First-principles data

Q: What does r2SCAN give for Nb3C2 (P-3m1)?
A: The theoretical energy gap is 0.0 eV.

Task: estimate the HSE06 result for GaBaH5 (Pmn21).
Answer: theoretical energy gap 4.2 eV

Task: estimate the HSE06 result for RbI3 (Pnma).
Answer: theoretical energy gap 2.6 eV

Q: What does r2SCAN+rVV10 give for PbLiBr3 (Pnma)?
A: The theoretical energy gap is 3.5 eV.

Task: estimate the DD-r2SCANH with spin-orbit coupling result for ReNbY2N6 (P21).
Answer: theoretical energy gap 1.7 eV

Task: estimate the HSE06 result for TaCs3S4 (I-43m).
Answer: theoretical energy gap 3.7 eV

Q: What does PBE give for RbUTeSe (R-3m)?
A: The theoretical energy gap is 0.0 eV.

Task: estimate the HSE06 result for CoBaO2 (P3121).
Answer: theoretical energy gap 2.6 eV

Q: What does HSE06 give for BaIBr (P-62m)?
A: The theoretical energy gap is 4.3 eV.
Measurements on BaIBr (Pnma) find a band gap of 5.58 eV (measured exciton peak).

Q: What does rev-vdW-DF2 give for MgBi2Te4 (R-3m)?
A: The theoretical energy gap is 0.5 eV.

Task: estimate the DD-RSH-CAM with spin-orbit coupling result for Cs4Au2O (I-42m).
Answer: theoretical energy gap 1.9 eV

Task: estimate the HSE06 result for Bi2PtPdLa2 (I-42d).
Answer: theoretical energy gap 0.4 eV

Q: What does HSE06 give for CdYCsTe3 (R3m)?
A: The theoretical energy gap is 2.1 eV.

Q: What does r2SCAN+rVV10 give for Pb2CsF5 (P-3m1)?
A: The theoretical energy gap is 4.2 eV.

Task: estimate the HSE06 result for VIrO4 (Pc).
Answer: theoretical energy gap 0.6 eV

Q: What does r2SCAN give for Al2MgGeO6 (P-1)?
A: The theoretical energy gap is 5.0 eV.

Task: estimate the HSE06 result for HfLa2N2Se2 (I4/mmm).
Answer: theoretical energy gap 1.7 eV

Q: What does r2SCAN+rVV10 give for RhAcTe (P213)?
A: The theoretical energy gap is 0.4 eV.

Task: estimate the r2SCAN+rVV10 result for SnPbCs2Te4 (I-42m).
Answer: theoretical energy gap 0.8 eV

Task: estimate the r2SCAN result for Ti2PdS4 (Cm).
Answer: theoretical energy gap 0.1 eV

Task: estimate the TASK result for Be2NaKF6 (C2/c).
Answer: theoretical energy gap 11.5 eV

Q: What does HSE06 give for ScSO4Br (P4/nmm)?
A: The theoretical energy gap is 5.2 eV.

Q: What does r2SCANh give for CrInRbF4 (Cm)?
A: The theoretical energy gap is 2.9 eV.

Task: estimate the r2SCANh result for SrAc2SeF6 (P-3m1).
Answer: theoretical energy gap 4.7 eV